Computed values

* As2 K2 Ni1 [Cmcm, No. 63], biaxial ε∥ = -1.2%, (100) plane: PET-OMat-S+D3(BJ) (machine-learned potential) volume per atom 24.7 A^3/atom [experiment: unstrained As2 K2 Ni1 (Cmcm): volume 26.32 Å³/atom (diffraction)]
* C2 Hf1 Si1 [P6₃mc, No. 186]: PET-MAD-S 1.6 (machine-learned potential) E_f -0.14 eV atom⁻¹
* La1 O6 Sr2 Ta1 [P4/mmm, No. 123]: r2SCAN calculated density 6.075 g cm⁻³, average distance from each atom to its closest neighbor 2.247 Å, unit-cell parameter a 4.321 Å, c lattice constant 8.655 Å, mean distance between the lanthanum site and the 6 closest atoms 2.250 Å
* Bi2 Co2 Ti1 Zr1 [P4̄m2, No. 115]: LDA incompressibility 144 GPa
* ordered SnS₁.₅Se₀.₅ [P3m1, No. 156], external pressure of 1.5 GPa: r²SCAN+D3(BJ) volume per atom 22.5 A^3/atom
* MgTe [Fm-3m], started as P3221: AM05 total energy per atom referenced to the zinc-blende (B3) structure 23.14 meV/atom
* LaNi2Si [R-3m]: PBEsol E_f -0.67 eV atom⁻¹
* Al1 B4 N3 Sb2 [Cm, No. 8]: r²SCAN+D3(BJ) volume per atom 15.0 A^3/atom
* TaNbW2S8 [Cmmm]: LDA calculated density 6.635 g cm⁻³, average distance from each atom to its closest neighbor 2.365 Å, unit-cell parameter a 8.298 Å, b lattice parameter 8.358 Å, c lattice constant 6.481 Å, mean distance between the sulfur site and the 3 closest atoms 2.397 Å
* Al2 Lu1 O6 Y1 [P4/mmm, No. 123]: PBE volume per atom 10.2 A^3/atom
* As1 Cl1 Ga2 [Pmn2₁, No. 31], biaxial ε∥ = +2%, (001) plane: PBEsol unit-cell parameter a 4.024 Å, b lattice parameter 5.822 Å, c lattice constant 9.057 Å, calculated density 3.910 g cm⁻³, average distance from each atom to its closest neighbor 2.427 Å, shortest bond length from Cl to its first coordination sphere 2.469 Å
* Cr2 Mo1 N4 W1 [Cm, No. 8]: PBE volume per atom 9.2 A^3/atom
* Li1 P1 Se2 [C2/m, No. 12]: WC (remark: without LO-TO splitting) highest phonon wavenumber at q = 0 (without LO–TO splitting) 375 1/cm
* Al8 Rb1 Y1 [C2/m, No. 12], at the lattice parameters of KYAl₈: PBE average DOS within approximately ±0.2 eV of the Fermi level 0.268 states/eV per atom
* As1 In3 P1 Sb1 [Cm, No. 8], +3% strain applied along the [100] axis: r2SCAN largest P–ligand distance in the first coordination shell 2.607 Å, mean transverse normal strain -0.655 %
* C1 N4 Ti1 W4 [P3m1, No. 156]: PW91 (remark: doubtful: it includes the strain energy of another functional's geometry) E_f -0.40 eV atom⁻¹
* C2 Si1 Ti1 [P3m1, No. 156], biaxial ε∥ = +1.5%, (0001) plane: PBEsol E(ε) − E(0) 5.978 meV/atom, average in-plane normal stress (+ tensile, − compressive) 5.452 GPa
* Mo2SSe3, sheet, +0.8% biaxial strain in its plane: optB86b-vdW electron band mass 0.48 m_e
* Ag1 Na3 O1 [Pm3̄m, No. 221], biaxial ε∥ = -2.4%, (001) plane: r2SCAN volume per atom 18.6 A^3/atom
* ordered Si₂.₅Ge₀.₅N₄ [Pm, No. 6], (001) biaxial strain, ε∥ = +3%, ε⊥ = 0: LDA hole effective mass (harmonic mean over directions) 1.020 m_e
* α′-FeCo: PBEsol average DOS within approximately ±0.2 eV of the Fermi level 0.760 states/eV per atom, average Fermi velocity 3.703 10⁵ m/s, degree of spin polarisation around EF -59.31 %, shear modulus (VRH average) 98.72 GPa, aggregate Young's modulus Y (VRH) 256.9 GPa, second-order elastic constant C11 290.5 GPa
* Na1 Sb1 [P2₁/c, No. 14]: r²SCAN+D4 (remark: doubtful: it includes the strain energy of another functional's geometry) E_f -0.43 eV atom⁻¹ [experiment: formation enthalpy -64 kJ/mol, or -0.33 eV/atom (298 K, thermochemical tables)]
* RbC8 [P6/mmm]: PBE+D3 calculated Eg 0.00 eV [experiment: RbC8 (Fddd): band gap 0 eV (a metal, no gap)]
* Ge1 Hf2 O8 Zr1 [Pmm2, No. 25]: PBE volume per atom 11.2 A^3/atom
* CoNiB2 [Amm2], -1.5% biaxial strain in the (001) plane: PBEsol unit-cell parameter a 2.929 Å, b lattice parameter 2.831 Å, c lattice constant 7.298 Å, calculated density 7.642 g cm⁻³, average distance from each atom to its closest neighbor 1.936 Å, shortest bond length from B to its first coordination sphere 1.797 Å
* Be2 S1 Te3 Zn2 [Cm, No. 8]: PBEsol shortest bond length from Be to its first coordination sphere 2.103 Å, largest Be–ligand distance in the first coordination shell 2.132 Å
* 3R-WS2 [R3m], -4.5% biaxial strain in the (0001) plane: PBE+D3(BJ) unit-cell parameter a 3.015 Å, c lattice constant 18.53 Å, calculated density 8.469 g cm⁻³, average distance from each atom to its closest neighbor 2.382 Å, shortest bond length from W to its first coordination sphere 2.382 Å, largest W–ligand distance in the first coordination shell 2.383 Å [experiment: unstrained WS2 (3R, R3m): a = 3.16, c = 18.45 Å, density 7.73 g/cm³]
* W3Re [Immm], -1.6% uniaxial strain along [010]: PET-OMat-S (machine-learned potential) volume per atom 15.8 A^3/atom
* Li1 Nb1 O1 S1 [Pmm2, No. 25], -1.6% strain applied along the [100] axis: PBE volume per atom 15.2 A^3/atom
* Al1 Rh1 [Pm3̄m, No. 221], at the lattice parameters of CoAl: PBEsol average distance from each atom to its closest neighbor 2.445 Å, mean distance between the rhodium site and the 8 closest atoms 2.445 Å
* wurtzite ZnO [P63mc], +1.5% biaxial strain in the (0001) plane: HSE06@PBE calculated Eg 2.58 eV [experiment: unstrained ZnO (P63mc): band gap 3.44 eV]
* B1 Cd2 La1 Ru2 [P4/mmm, No. 123], (001) biaxial strain, ε∥ = +4.5%, ε⊥ = 0: PBE average DOS within approximately ±0.2 eV of the Fermi level 0.620 states/eV per atom